{"formula": "rhombohedral Zr6CI12", "sg": "R-3", "xc": "HSE06", "computed smallest valence-to-conduction band separation at the same k-point [eV]": 0.71}
{"formula": "tetragonal Nb5Ga3", "sg": "I4/mcm", "xc": "PBEsol", "formation energy [eV/atom]": -0.37, "observed": "formation enthalpy -212 kJ/mol (powder, high-temperature direct synthesis calorimetry)"}
{"formula": "rhombohedral PbMg(BO3)2", "sg": "R-3", "xc": "HSE06+D3", "computed smallest valence-to-conduction band separation at the same k-point [eV]": 4.21, "calculated density [g/cm3]": 5.87, "E_hull (compound itself excluded from the hull) [meV atom⁻¹]": -5}
{"formula": "fergusonite lanthanum orthoniobate", "sg": "C2/c", "case": "neutral missing O atom, O-rich", "xc": "r2SCAN", "E_f [eV]": 6.10}